DFT results

BiTaO4 [Cm] was studied in r²SCAN, where its volume equals 15.3 Å³ per atom. Measurements on BiTaO4 (Pnna) find a volume of 13.72 Å³/atom (diffraction).
Mn3Co [I4/mmm] was studied in r²SCAN, where its volume equals 13.0 Å³ per atom.
Al₃Mg₆Ba [P2₁/c, no. 14] was studied in r²SCAN, where its volume equals 24.1 Å³ per atom.
Cd₂Ce₃As₆ [P-1, no. 2] was studied in r²SCAN, where its volume equals 24.2 Å³ per atom. Experiment gives Cd2Ce3As6 (C2/m) a volume of 23.97 Å³/atom (293 K, diffraction).